| Formula | Symmetry | System | Method | Atomic volume [Å^3/atom] | observed |
|---|---|---|---|---|---|
| Fe2Co2Pd | I4mm | +2.25% biaxial strain in the (100) plane | EAM (force field) | 12.1 | - |
| CrSr₂N₃ | P1̄ | at 12 gigapascals | r2SCAN | 14.2 | CrSr2N3 (P-1) at ambient pressure: volume 15.60 Å³/atom (173 K, diffraction) |
| In7P5As2 | Imm2 | Imm2 order with 43% unlike pairs | GFN1-xTB (tight binding) | 27.0 | - |
| Zn₂CdMgO₄ | P3m1 | - | MACE-MPA-0+D3(BJ) (machine-learned potential) | 13.1 | - |